Computed values

1. chalcopyrite MgSiN2 (I-42d), (110) surface, 9.8 Å film: PBE+D3(BJ) E_vac − E_VBM 5.31 eV
2. SnGeSe4, sheet: PBE+SOC E_vac − E_VBM 5.82 eV
3. GeP, sheet: DFT-PBEsol E_vac − E_VBM 5.69 eV
4. CdSnCl4 (C2/m), sheet, 2 layers: DFT (LDA) E_vac − E_VBM 7.01 eV
5. t-HfO₂, (100) surface plane, d_slab = 5.3 Å: revPBE E_vac − E_VBM 4.51 eV
6. BiSbTe3 (C2/m), sheet, 1 layer: PBE+D3(BJ) E_vac − E_VBM 5.10 eV
7. monoclinic KSbO₂ (No. 15), (001) surface plane, d_slab = 6.9 Å: DFT-PBEsol E_vac − E_VBM 4.48 eV
8. beta-Ga₂O₃, (100) surface plane, d_slab = 18.2 Å: HSE06@PBE E_vac − E_VBM 8.40 eV
9. rhombohedral BaSrF₄ (No. 166), (112̄0) surface plane, d_slab = 8.6 Å: DFT (LDA) E_vac − E_VBM 6.47 eV
10. orthorhombic Ga₂NP (No. 31), (100) surface plane, d_slab = 5.2 Å: DFT-PBEsol E_vac − E_VBM 5.63 eV
11. InGaAlP3 (P3m1), (11-20) surface, 8.0 Å film: DFT-r2SCAN E_vac − E_VBM 5.72 eV
12. Ga3AlIn2N6 (P31m), (10-10) surface, 14.8 Å film: DFT-r2SCAN E_vac − E_VBM 5.59 eV
13. orthorhombic Ga₃P₂As (No. 44), (010) surface plane, d_slab = 17.5 Å: DFT (LDA) E_vac − E_VBM 5.19 eV
14. InGa5P3As3 (P31m), (10-10) surface, 6.0 Å film: HSE06@PBE E_vac − E_VBM 5.89 eV
15. tetragonal Zn₅Se₄Te (No. 119), (100) surface plane, d_slab = 6.2 Å: DFT-PBE E_vac − E_VBM 5.34 eV
16. rock-salt SnTe (Fm-3m), (001) surface, 12.6 Å film: DFT-HSE06 (remark: doubtful: the k-points may have missed a band edge, or a crossing of bands) E_vac − E_VBM 4.33 eV
17. ZrO2, (001) film, about 8 Å thick, with Se for the outermost O: DFT-HSE06 E_vac − E_VBM 6.32 eV
18. GaBP2 (P3m1), (11-20) surface, 3.5 Å film: DFT-PBE E_vac − E_VBM 5.57 eV
19. alpha-SnSe, sheet, 2 ML: r²SCAN+rVV10 E_vac − E_VBM 4.64 eV [measured: SnSe (orthorhombic (GeS-type, Pnma)): ionisation energy = 4.92 eV ((100) face, XPS secondary cut-off)]
20. InAl2Sb3 (P3m1), (11-20) surface, 8.9 Å film: DFT-PBEsol E_vac − E_VBM 4.80 eV
21. tetragonal GaAl₄As₅ (No. 82), (100) surface plane, d_slab = 18.0 Å: DFT-HSE06 E_vac − E_VBM 5.37 eV
22. tetragonal GeSiO₄ (No. 109), (110) surface plane, d_slab = 6.5 Å: PBEsol+D3(BJ) E_vac − E_VBM 8.37 eV
23. hexagonal BN (No. 187), sheet, layer count 1: DFT-HSE06 E_vac − E_VBM 6.62 eV
24. alpha-PbO2-type SnO₂ (No. 60), (100) surface plane, d_slab = 4.8 Å: HSE06@PBE E_vac − E_VBM 9.20 eV [measured: SnO2 (P42/mnm): ionisation energy = 7.9 eV (valence band maximum relative to vacuum)]